First-principles data

Within optB88-vdW, rhombohedral Cd2Mn2SSe3 (R3m) (remark: not the ground state) is found to have a net spin moment of 1.23 μB/atom.

Within r2SCAN, rhombohedral Hg2Mg2Se3Te (R3m) (under biaxial strain of +1% in the (11-20) plane) is found to have an out-of-plane strain normal to (11-20) of -0.934 %.

Within PBEsol, monoclinic Au3Br6CsK2 (C2/m) is found to have a calculated bandgap energy of 3.19 eV.

Within r2SCAN, trigonal CdS (P3121) is found to have a mean atomic volume of 21.7 Å³ per atom. In the lab, CdS (F-43m) shows a volume of 24.81 Å³/atom (diffraction).

Within r2SCAN+D4, monoclinic PSe2 (C2) is found to have a calculated bandgap energy of 1.43 eV.

tetragonal CoLuOP (P4/nmm) (+1.5% (001) biaxial strain, out-of-plane dimension fixed) was studied in PBEsol, where its net spin moment equals 0.12 μB/atom.

orthorhombic InLa2Si2 (Immm) was studied in PET-MAD-S 1.6 (machine-learned potential), where its bulk modulus equals 55 GPa.

Within HSE06, tetragonal Al3V2 (P4/m) is found to have an electronic DOS in a window of about ±0.2 eV centered on the Fermi energy of 0.428 states/eV per atom.